DFT-PBEsol predicts that MgMoN₂ in P6₃/mmc (remark: without LO-TO splitting) has a highest zone-center phonon of 779 cm-1.

DFT (LDA) predicts that BiTeS in C2/m (remark: without LO-TO splitting) has a highest zone-center phonon of 192 cm-1.

DFT-r2SCAN predicts that Cd₇Se₆Te in R3m (remark: without LO-TO splitting) has a highest zone-center phonon of 199 cm-1.

DFT-HSE06 predicts that WPtAg in P4/nmm (-2.4% isotropic strain within the (001) plane) (remark: without LO-TO splitting) has a highest zone-center phonon of 230 cm-1.

DFT-r2SCAN predicts that Mg3NSb in Pm-3m (at 6 GPa) (remark: without LO-TO splitting) has a highest zone-center phonon of 522 cm-1.

PET-MAD-S 1.6 (machine-learned potential) predicts that ZnPbP2 in I-42d (remark: without LO-TO splitting) has a highest zone-center phonon of 325 cm-1.

PET-OMat-S (machine-learned potential) predicts that Ba₂Ag in I4/mcm (constrained to the Ca₂Ag lattice) (remark: without LO-TO splitting) has a highest zone-center phonon of 137 cm-1.

PET-MAD-S 1.6 (machine-learned potential) gives B3 AlSb ((001)-plane biaxial strain: -3.6%, cell clamped out of plane) (remark: without LO-TO splitting) a highest zone-center phonon of 333 cm-1. In experiments on unstrained AlSb (F-43m), the highest zone-centre phonon is 319 cm⁻¹ (infrared reststrahlen reflectivity).

DFT-HSE06 predicts that KTaAs2 in I-42d (-0.8% biaxial strain in the (001) plane) (remark: without LO-TO splitting) has a highest zone-center phonon of 305 cm-1.

DFT-r2SCAN predicts that Pd₈Al in I4/mmm (remark: without LO-TO splitting) has a highest zone-center phonon of 224 cm-1.

rVV10 predicts that LuAt3 in Cmcm (on the lattice of LaAt3) (remark: without LO-TO splitting) has a highest zone-center phonon of 109 cm-1.

DFT-r2SCAN predicts that Al₄NAs₃ in Amm2 (remark: without LO-TO splitting) has a highest zone-center phonon of 555 cm-1.

DFT-r2SCAN predicts that NaScOsH₆ in F4̄3m (constrained to the NaLaOsH₆ lattice) (remark: without LO-TO splitting) has a highest zone-center phonon of 1949 cm-1.

DFT-PBEsol gives CdZn2STeSe in C2 (remark: without LO-TO splitting) a highest zone-center phonon of 282 cm-1.

DFT-PBEsol predicts that Zr₂TaSi₆ in C222 (remark: without LO-TO splitting) has a highest zone-center phonon of 388 cm-1.

DFT-PBEsol predicts that SrIrGe₂ in R3̄m (+0.75% isotropic strain within the (0001) plane) (remark: without LO-TO splitting) has a highest zone-center phonon of 196 cm-1.